Calculated properties

SrMgO2 in P4/nmm by SevenNet-l3i5 (machine-learned potential) (remark: without LO-TO splitting) => highest zone-center phonon frequency 594 cm-1
TaNb2W2Ru in Cmmm by hybrid DFT (HSE06) (remark: without LO-TO splitting) => highest zone-center phonon frequency 232 cm-1
PtAg3 in C2/m by MACE-MPA-0 (machine-learned potential) (remark: without LO-TO splitting) => highest zone-center phonon frequency 164 cm-1
Cd2MgSeTe2 in Imm2 by DFT (r2SCAN) (remark: without LO-TO splitting) => highest zone-center phonon frequency 266 cm-1
NbAuAl2 in P4/mmm by DFT (PBEsol) (remark: without LO-TO splitting) => highest zone-center phonon frequency 291 cm-1
YSc5AlN7 in R3m, -3% uniaxial strain along [1-100] by DFT (r2SCAN) (remark: without LO-TO splitting) => highest zone-center phonon frequency 711 cm-1
SrGeSO6 in P312 by DFT (PBEsol) (remark: without LO-TO splitting) => highest zone-center phonon frequency 777 cm-1
LaNiO4 in P-1, uniaxially strained by -1% along [001] by PET-OMat-S (machine-learned potential) (remark: without LO-TO splitting) => highest zone-center phonon frequency 817 cm-1
InBAl2Sb4 in I-4 by DFT (r2SCAN) (remark: without LO-TO splitting) => highest zone-center phonon frequency 503 cm-1
MgCaO2 in R-3m, -2.4% biaxial strain in the (0001) plane by DFT (PBEsol) (remark: without LO-TO splitting) => highest zone-center phonon frequency 534 cm-1
Y4RuNi3 in P4/mmm by PET-OMat-S (machine-learned potential) (remark: without LO-TO splitting) => highest zone-center phonon frequency 195 cm-1
In5GaSe3S3 in P3m1, (0001) plane strained biaxially by +2.25%, remaining dimensions unchanged by PET-OMAD-S+D3(BJ) (machine-learned potential) (remark: without LO-TO splitting) => highest zone-center phonon frequency 274 cm-1
HfRhNiCu in Pmmm, -0.8% biaxial strain in the (001) plane by PET-OMat-S (machine-learned potential) (remark: without LO-TO splitting) => highest zone-center phonon frequency 231 cm-1
Sc5Nb2O12 in C2/m, -1.5% biaxial strain parallel to (100) by PET-MAD-S 1.6 (machine-learned potential) (remark: without LO-TO splitting) => highest zone-center phonon frequency 792 cm-1
Sr4Ta2O9 in P6_3/m, using the Ca4Ta2O9 cell parameters by DFT (PBEsol) (remark: without LO-TO splitting) => highest zone-center phonon frequency 887 cm-1
TiOs2Sn in Fm-3m by PET-MAD-S 1.6 (machine-learned potential) (remark: without LO-TO splitting) => highest zone-center phonon frequency 235 cm-1
CsAuAlF6 in C2 by DFT (PBEsol) (remark: without LO-TO splitting) => highest zone-center phonon frequency 632 cm-1
Y2CuGa in Fm-3m by DFT (r2SCAN) (remark: without LO-TO splitting) => highest zone-center phonon frequency 165 cm-1
Ga2Al3P4As in Imm2, under 4 GPa pressure by DFT (PBEsol) (remark: without LO-TO splitting) => highest zone-center phonon frequency 478 cm-1
ZrTe2 in R-3m by HSE06+D3(BJ) (remark: without LO-TO splitting) => highest zone-center phonon frequency 234 cm-1
antiferrodistortive STO by DFT-LDA (remark: without LO-TO splitting) => highest zone-center phonon frequency 855 cm-1; vs experiment: SrTiO3 (cubic perovskite, Pm-3m): highest zone-centre phonon 546 cm⁻¹ (earlier experimental reports)
chalcopyrite zinc tin nitride in I-42d, under 2.5 GPa pressure by SevenNet-l3i5+D3(BJ) (machine-learned potential) (remark: without LO-TO splitting) => highest zone-center phonon frequency 669 cm-1
LiCuS in P-6m2 by DFT-LDA (remark: without LO-TO splitting) => highest zone-center phonon frequency 334 cm-1
MgAu2GeS2Se2 in C2 by DFT (r2SCAN) (remark: without LO-TO splitting) => highest zone-center phonon frequency 382 cm-1
Au2SnSb in R-3m, +0.75% biaxial strain in the (11-20) plane by DFT (PBEsol) (remark: without LO-TO splitting) => highest zone-center phonon frequency 122 cm-1
CsSrH2F in P4/mmm, at 1 GPa by PET-MAD-S 1.6 (machine-learned potential) (remark: without LO-TO splitting) => highest zone-center phonon frequency 1133 cm-1
pyrite-type magnesium peroxide, uniaxially strained by +1.5% along [001] by DFT (PBEsol) (remark: without LO-TO splitting) => highest zone-center phonon frequency 900 cm-1
Al2NP in P3m1, under 5 GPa pressure by DFT (PBEsol) (remark: without LO-TO splitting) => highest zone-center phonon frequency 668 cm-1
MgSO4 in I-4 by DFT (r2SCAN) (remark: without LO-TO splitting) => highest zone-center phonon frequency 1152 cm-1; vs experiment: MgSO4 (Pnma): highest zone-centre phonon 1256 cm⁻¹ (powder, Raman spectroscopy)
Sn2SSe in I4_1/amd, under 2 GPa pressure by WC (remark: without LO-TO splitting) => highest zone-center phonon frequency 185 cm-1
RuPt in P4/nmm by HSE12 (remark: without LO-TO splitting) => highest zone-center phonon frequency 255 cm-1
LaSc2NO2 in P-3m1 by MACE-MPA-0 (machine-learned potential) (remark: without LO-TO splitting) => highest zone-center phonon frequency 481 cm-1